DFT results

formula & symmetry & method & computed E$_{gap}$ [eV] & experiment \\
\hline
TlHg$_5$K$_9$Te$_5$ & P1, No. 1 & G0W0 with spin-orbit coupling & 1.89 & - \\
InBe$_{31}$BiTe$_{31}$ & R3m, No. 160 & HSE06 & 2.50 & - \\
In$_{10}$Ca$_9$Si$_{12}$O$_{48}$ & F222, No. 22 & HSE06 & 4.41 & - \\
ordered Zr$_{0.5}$Ti$_{0.5}$O$_2$ & P2/c, No. 13 & r2SCAN & 3.49 & Zr0.5Ti0.5O2 (alloy, Pbcn): band gap 3.65 eV (diffuse reflectance at room temperature) \\
MnVP & Pnma, No. 62 & r2SCAN & 0.00 & - \\
Li$_4$KCsSe$_2$S & P4/nmm, No. 129 & HSEsol & 3.24 & - \\
InRhBa & P2$_1$/c, No. 14 & r²SCAN+rVV10 & 0.00 & - \\
Ba4CaMgH12 & P-3m1 & PBE0 & 4.10 & - \\
ReMo$_2$Ti$_2$ScCu$_{12}$Cs$_6$Te$_8$Se$_{12}$S$_4$ & Pm, No. 6 & HSE06 & 0.53 & - \\
Ge2TeSe & R3m & HSEsol & 0.68 & - \\
Ga$_{16}$Cu$_{15}$KTe$_{32}$ & P$\bar{4}$, No. 81 & HSEsol & 1.33 & - \\
SrPtO3 & R-3 & HSE06 & 3.07 & - \\
calcium dioxide & I4/mcm, No. 140 & HSE06 & 4.84 & - \\
PbLu2S4 & Pnma & HSE06 & 2.91 & - \\
HfLu$_2$S$_5$ & P$\bar{1}$, No. 2 & r²SCAN+D4 & 2.03 & - \\
CuSb$_2$ & Pnnm, No. 58 & r2SCAN & 0.00 & - \\
Cs3K2Sr2Ta2O8F3 & P21/c & PBE0 & 5.99 & - \\
TiHfPt$_2$Ba$_4$O$_{12}$ & R$\bar{3}$m, No. 166 & an optimally tuned hybrid with spin-orbit coupling & 2.99 & - \\
Hf$_2$Sc$_2$Bi$_2$N$_3$ & P$\bar{3}$m1, No. 164 & r2SCAN & 0.00 & - \\
Y$_2$LiI$_3$ & I4/mmm, No. 139 & HSE06 & 1.05 & - \\
AuBa & Cmcm, No. 63 & r2SCAN & 0.00 & - \\
MgSi$_2$O$_5$ & C2/c, No. 15 & r2SCAN & 5.19 & - \\
Cs$_2$SiTe$_3$ & C2/m, No. 12 & HSE06 & 1.82 & - \\
LiPt4CuZnAl & P4/mmm & PBEsol & 0.00 & - \\
Zr$_6$CuBi$_6$S$_{19}$Cl$_5$ & Pmn2$_1$, No. 31 & HSE06 & 1.73 & - \\
Cd30SnSe21S11 & Cm & r²SCAN+rVV10 & 0.91 & - \\
ordered Sc$_{0.125}$Al$_{0.875}$N & Cm, No. 8 & HSE06 & 5.38 & - \\
Mg3HgB6O13 & Cmm2 & HSE06 & 4.12 & - \\
trichlorosulfonium tetrachloroaluminate & Pc, No. 7 & HSE06 & 4.02 & - \\
Zr$_4$Sc$_7$CuN$_{12}$ & R$\bar{3}$m, No. 166 & r2SCAN & 0.00 & - \\
BeZnSi2P4 & I-4 & r²SCAN+rVV10 & 1.51 & - \\
B$_3$S$_4$Br & P3$_1$21, No. 152 & HSE06 & 3.96 & - \\